{"compound": "HfGe2Si3N8", "space_group": "Cm, #8", "method": "LDA", "volume per atom [A^3/atom]": 9.6}
{"compound": "ordered Ge1.5Si1.5N4", "space_group": "Imm2, #44", "system": "neutral silicon antisite on the germanium site (4-fold site), simulation box of 28 atoms", "method": "PBE", "mean radial displacement of the defect's first coordination shell (positive outward) [Å]": -0.076, "greatest distance moved by any host atom [Å]": 0.077}
{"compound": "NbSnS4", "space_group": "P2/m", "system": "sheet, 2 layers", "method": "LDA", "DOS within ~0.2 eV of E_F [states/eV per atom]": 0.429}
{"compound": "C54 TiSi2", "space_group": "Fddd, #70", "method": "PBE", "volume per atom [A^3/atom]": 14.2, "experimental value": "volume = 14.14 Å³/atom (diffraction)"}
{"compound": "CdCl2", "space_group": "R-3m, #166", "system": "2D sheet, 5-layer", "method": "PBE+D3(BJ)", "electron affinity [eV]": 4.38}
{"compound": "Y3AlO6", "space_group": "Cmc21", "method": "r2SCAN", "electron band mass [m_0]": 0.61}
{"compound": "Mg2GeO4", "space_group": "I-42d, #122", "method": "r2SCAN", "electron band mass [m_0]": 0.37}
{"compound": "ZrO2", "space_group": "Pnma, #62", "method": "SevenNet-0 (machine-learned potential)", "volume per atom [A^3/atom]": 12.5, "experimental value": "ZrO2 (P21/c): volume = 11.74 Å³/atom (diffraction)"}
{"compound": "InAlAsSb", "space_group": "R3m, #160", "system": "neutral antimony vacancy defect, biaxial ε_∥ = -1.2%, (0001) plane in the ordered lattice's basis, cell size 28 atoms", "method": "r2SCAN", "remark": "doubtful", "total magnetization of the cell [μ_B]": 1}
{"compound": "YScNb2Se12", "system": "2D sheet", "method": "PBE", "remark": "doubtful", "work function φ [eV]": 5.47}
{"compound": "HfMoCo2Si2", "space_group": "Pmn21, #31", "method": "LDA", "remark": "doubtful: the average over energy may be far from the value at the Fermi level itself, and can even change the other way", "DOS within ~0.4 eV of E_F [states/eV per atom]": 0.588}
{"compound": "ordered Ta0.5Nb0.5Ru", "space_group": "P4/mmm, #123", "method": "PBEsol", "remark": "doubtful", "mean Fermi speed [10⁵ m/s]": 3.848}
{"compound": "InGa2Al3N6", "space_group": "P3m1, #156", "system": "aluminum-site germanium (site 2 of 3), site fraction 1/9", "method": "LDA", "theoretical largest energy gap near the Fermi level [eV]": 0.643, "theoretical electronic gap between occupied and empty levels [eV]": 0.000}
{"compound": "ordered Zr0.5Ti0.5Ge", "space_group": "Amm2, #38", "method": "PBE", "DOS within ~0.2 eV of E_F [states/eV per atom]": 0.459, "mean Fermi speed [10⁵ m/s]": 3.658}
{"compound": "Hf7ZrCN7", "space_group": "P1, #1", "system": "nitrogen-site sulfur (site 1 of 7), site fraction 1/14", "method": "PBEsol", "lattice parameter a [Å]": 3.172, "lattice parameter b [Å]": 5.487, "lattice parameter c [Å]": 11.39, "average of the 6 shortest interatomic distances from the doping site [Å]": 2.430, "volume change per atom [%]": 2.852}
{"compound": "SnPbGeSiO8", "space_group": "P2, #3", "method": "LAK", "electron band mass [m_0]": 0.22}
{"compound": "GeSb2Se4", "space_group": "R3m", "system": "neutral Sb vacancy (site 2 of 2), 28-atom cell, from the pure elements", "method": "MS2", "remark": "doubtful: it includes the strain energy of another functional's geometry", "ΔE_f [eV]": 0.78}
{"compound": "Sc6Ga2AlInN10", "space_group": "Amm2, #38", "method": "PET-OMat-S+D3(BJ) (machine-learned potential)", "formation energy from the elements [eV/atom]": -1.36}
{"compound": "Cu2InScO4", "space_group": "P-3m1, #164", "system": "neutral copper vacancy defect, 32-atom simulation cell, with respect to the elemental phases", "method": "SevenNet-0 (machine-learned potential)", "ΔE_f [eV]": 0.84}
{"compound": "InGa3Se3S", "space_group": "P3m1, #156", "system": "gallium-site germanium (next to 1 Ga and 3 S), site fraction 1/12", "method": "PBE+D3(BJ)", "lattice parameter a [Å]": 3.816, "lattice parameter c [Å]": 15.87, "average of the 4 shortest interatomic distances from the doping site [Å]": 2.487, "volume change per atom [%]": 0.812}
{"compound": "YNiC2(010)", "space_group": "Amm2, #38", "system": "d_slab = 6.7 Å", "method": "PBEsol", "DOS within ~0.2 eV of E_F [states/eV per atom]": 0.519}
{"compound": "Li2TaNbO6", "space_group": "R3, #146", "system": "neutral lithium antisite on the tantalum site, 40-atom simulation cell, with respect to the elemental phases", "method": "PBE", "ΔE_f [eV]": 12.39}
{"compound": "TiNbN2", "space_group": "P3m1, #156", "method": "PBEsol", "theoretical band gap [eV]": 0.00}
{"compound": "HfSiC2", "space_group": "R3m, #160", "system": "silicon-site indium, 14.3% In doping", "method": "LAK", "remark": "doubtful", "total magnetization of the cell [μ_B]": 0.313, "maximum spin magnetic moment on a single atom [μ_B]": 0.015}
{"compound": "ordered Hf0.75Zr0.25O2(010)", "space_group": "Immm, #71", "system": "d_slab = 10.3 Å", "method": "PBE", "electron affinity [eV]": 4.36}
{"compound": "CoAuPb4", "space_group": "I422, #97", "method": "SevenNet-l3i5 (machine-learned potential)", "lowest Γ-point phonon frequency excluding acoustic modes (imaginary reported as negative) [cm^-1]": -55.59}
{"compound": "ordered Ta0.5Nb0.5As", "space_group": "Imm2, #44", "method": "PBEsol", "formation energy from the elements [eV/atom]": -0.68}
{"compound": "δ1-MoN(11-20)", "system": "d_slab = 5.7 Å", "method": "PET-OMAD-S (machine-learned potential)", "specific surface energy [J/m²]": 1.99}
{"compound": "Si2CGe", "space_group": "P3m1, #156", "system": "neutral hydrogen interstitial, simulation box of 32 atoms", "method": "RPBE", "DOS within ~0.4 eV of E_F [states/eV per atom]": 0.147}
{"compound": "Cd3SSeTe", "space_group": "P3m1, #156", "method": "HSEsol", "theoretical largest energy gap near the Fermi level [eV]": 0.590, "theoretical electronic gap between occupied and empty levels [eV]": 0.590}
{"compound": "ordered Na0.25Li0.75F", "space_group": "Pm-3m, #221", "method": "PBE", "volume per atom [A^3/atom]": 10.0}
{"compound": "InGa3Al2As2N4", "space_group": "Cm", "method": "SevenNet-0 (machine-learned potential)", "incompressibility [GPa]": 80}